With PBEsol, we obtain for CaFe₂PAs in I4mm, tetragonal a ΔHf of -0.78 eV/atom. With r²SCAN, we obtain for the (101̄1) surface plane of CaZn₂Sb₂ in P3̄m1, trigonal (thickness t = 3.5 Å) (remark: doubtful: it includes the strain energy of another functional's geometry) a surface energy γ of 0.44 J m-2. Calculations on the (100) surface plane of Al₂GaPAs₂ in Imm2, orthorhombic (thickness t = 4.0 Å) with PBE yield an electron affinity of 3.66 eV. Calculations on a neutral In-on-Al antisite in ScInGaAlO6 in R3 (40-atom cell) with PBEsol yield a calculated widest gap in the density of states around EF of 3.031 eV and a calculated energy gap between occupied and unoccupied states of 3.031 eV. With HSE06+D3(BJ), we obtain for an ultrathin sheet of AlN (aluminum nitride) a calculated widest gap in the density of states around EF of 4.049 eV and a calculated energy gap between occupied and unoccupied states of 4.049 eV. With HSE06, we obtain for a neutral C interstitial in 2H-SiC in P63mc (36-atom cell) (remark: doubtful) a calculated widest gap in the density of states around EF of 0.902 eV. Experimentally, undoped SiC (2H, P63mc) has a band gap of 3.3 eV (298 K, indirect, approximate). Calculations on the (010) surface plane of In₃AlGaAs₅ in Cm, monoclinic (thickness t = 6.3 Å) with PBE yield a VBM depth below vacuum of 5.00 eV. Calculations on the (110) surface of L10 NiFe in P4/mmm (10.5 Å film) with r²SCAN (remark: doubtful: it includes the strain energy of another functional's geometry) yield a surface energy γ of 2.58 J m-2. Calculations on a neutral vacant Ti site (Va_Ti) in Ti₂C (dititanium carbide) in Fd3̄m, cubic (24-atom simulation cell) with PBE yield an avg. 1NN radial relaxation around the defect (+ outward, − inward) of 0.067 Å and a largest displacement magnitude among host-lattice atoms of 0.068 Å. Calculations on In2GaAlO6 in R3 with PBE+D3(BJ) yield a calculated widest gap in the density of states around EF of 2.019 eV and a calculated energy gap between occupied and unoccupied states of 2.019 eV. With HSE06, we obtain for Pb2SSe in Pmm2 a calculated E_gap of 0.97 eV. Experiment gives PbS0.5Se0.5 (alloy, Fm-3m) a band gap of 0.33 eV (300 K). Calculations on the (001) surface plane of C49-titanium disilicide (thickness t = 5.3 Å) with PBEsol yield a mean nearest-neighbour distance of 2.477 Å, a film thickness t from the outermost nuclear positions of 3.749 Å and a shortest interatomic distance d_min of 2.373 Å. With PET-OMat-S (machine-learned potential), we obtain for HfTiB₂ in Pmn2₁, orthorhombic a bulk modulus B of 188 GPa. With PBEsol, we obtain for Fe3CoPdNi in Amm2 a magnetic moment per atom of 1.70 μB per atom. Calculations on the (112̄0) surface plane of MgSnCTe in R3m, rhombohedral (thickness t = 5.8 Å) with PBE yield a surface energy γ of 0.12 J m-2. With revPBE+D3(BJ), we obtain for Cd at the Al position (Cd_Al) in Al₂AsP in P4̄m2, tetragonal (site fraction 1/16) (remark: doubtful: it includes the strain energy of another functional's geometry) a ΔE_sub of 1.82 eV.